Calculated properties

- Pb2Rh2O5 (space group P4/mmm, tetragonal): PW91 theoretical bandgap energy 0.0 eV
- cubic BaTiO3 (space group Pm-3m): TPSS (remark: doubtful: it includes the strain energy of another functional's geometry) formation energy from the elements -3.2 eV atom⁻¹ [experiment: BaTiO3 (P4mm): formation enthalpy -1647 kJ/mol (298 K)]
- Li2AuSn (space group F-43m, cubic): PBEsol mass per unit volume 8.208 g/cc, average nearest-neighbor distance ⟨dNN⟩ 2.787 angstrom, lattice parameter a 6.437 angstrom, mean distance d_avg of the 8 nearest atoms from the Au site 2.787 angstrom [experiment: a = 6.438 Å (diffraction)]
- ordered Hf0.25Ti0.75O2 (space group P-4m2, tetragonal): PBEsol mass per unit volume 6.258 g/cc, average nearest-neighbor distance ⟨dNN⟩ 1.934 angstrom, lattice parameter a 3.418 angstrom, c-axis lattice parameter 10.22 angstrom, mean distance d_avg of the 4 nearest atoms from the Ti site 1.919 angstrom